DFT results

chromium ditelluride (CrTe$_2$) (C2/m), up-up-down spin configuration by r2SCAN+SOC → magnetic moment 0.3 μB per atom; vs lab value: CrTe2 (P-3m1): saturation moment per atom 0.7 μB (magnetisation)
TiHf$_2$O$_5$ (Cmc2$_1$), at a pressure of 6 GPa by r2SCAN → magnetic moment 0.2 μB per atom
Pd$_2$Rh$_3$Gd (P6$_3$22) by PBE+U → magnetic moment 1.1 μB per atom
SnCo$_2$Ti (P4/mmm), +0.5% biaxial strain parallel to (001) by mBEEF → magnetic moment 0.5 μB per atom; vs lab value: unstrained SnCo2Ti (L2_1 Heusler, Fm-3m): saturation moment per atom 0.4925 μB (5 K, SQUID magnetometry)
TiCo5Pt4 (P4/mmm) by PBEsol → magnetic moment 0.9 μB per atom
lanthanum ferrite (LaFeO$_3$) (R$\bar{3}$c), ↑↓↑↓ spin order by LDA → magnetic moment 0.0 μB per atom; vs lab value: LaFeO3 (orthorhombic perovskite, Pnma): saturation moment per atom 0.0088 μB (single crystal, in a saturating field, weak ferromagnetic moment of canted antiferromagnet, bulk)
PtCo$_3$Mn$_4$ (P4/mmm) by PBEsol → magnetic moment 2.1 μB per atom
SnZnMn$_6$ (Pm) by EV93 → magnetic moment 0.1 μB per atom
V$_2$WO$_6$ (C2), spin-polarized, FM by r2SCAN → magnetic moment 0.4 μB per atom
AuLiTi (I4mm), with the lattice vectors of TiPdAu by mTASK → magnetic moment 0.4 μB per atom
Sn$_3$Ag$_2$Co$_2$ (Amm2) by PBEsol → magnetic moment 0.2 μB per atom
MnK$_2$Cl$_4$Br$_2$ (I4/mmm) by WC → magnetic moment 0.3 μB per atom
brannerite (Ti$_2$UO$_6$) by OFR2 → magnetic moment 0.2 μB per atom
V$_3$As$_2$ (P4/m), -4.5% biaxial strain parallel to (110) by PBEsol → magnetic moment 0.1 μB per atom
Pd3Co (P63/mmc), +1.5% biaxial strain in the (0001) plane by r2SCAN → magnetic moment 0.8 μB per atom; vs lab value: unstrained Pd3Co (phase not stated): saturation moment per atom 0.84 μB
monoclinic lead cobalt tungstate (C2/m, #12) by PBEsol → magnetic moment 0.3 μB per atom
PbNi$_8$Gd$_2$Ge (Immm) by SOGGA → magnetic moment 1.2 μB per atom
ZnFeMnMo (F$\bar{4}$3m), with the lattice vectors of MoMnFeAl by WC → magnetic moment 0.2 μB per atom
L12 CrPt3 (Pm-3m), -3% biaxial strain in the (110) plane by WC → magnetic moment 0.7 μB per atom; vs lab value: unstrained CrPt3 (Cu3Au type, Pm-3m): saturation moment per atom 0.545 μB (0 K, ordered state)
Mg2Fe3Ga (R-3m) by r2SCAN → magnetic moment 1.2 μB per atom
Ni$_2$CoFe$_3$ (C2/m), with the lattice vectors of Fe$_3$CoPd$_2$ by rVV10 → magnetic moment 1.8 μB per atom
half-Heusler BiNiEr by HISS → magnetic moment 1.0 μB per atom
Sn$_2$NiMgO$_6$ (R3), (10$\bar{1}$0)-layered antiferromagnetic order by r2SCAN → magnetic moment 0.0 μB per atom
VTiHf$_4$ (Amm2) by r2SCAN → magnetic moment 0.5 μB per atom
Fe6SnSi (P4/mmm), spins ferromagnetic by r2SCAN-L → magnetic moment 1.6 μB per atom
VW$_3$Se$_8$ (P$\bar{6}$m2) by BEEF-vdW → magnetic moment 0.1 μB per atom
CoMo$_2$W (R$\bar{3}$m) by PBEsol → magnetic moment 0.2 μB per atom
Ga$_2$CoFe$_5$ (Pbam), under uniaxial strain of -1% in the [100] direction by PBEsol → magnetic moment 1.6 μB per atom
VNbI$_6$ (P$\bar{3}$1m) by LAK → magnetic moment 0.3 μB per atom
cubic PbVO3 (Pm-3m) by r2SCAN+rVV10 → magnetic moment 0.2 μB per atom
Ni$_5$Co (P$\bar{6}$2m), -1% biaxial strain parallel to (0001) by PBEsol → magnetic moment 0.8 μB per atom
NpH3 (P-3m1), +1.2% biaxial strain in the (0001) plane by r2SCAN → magnetic moment 0.0 μB per atom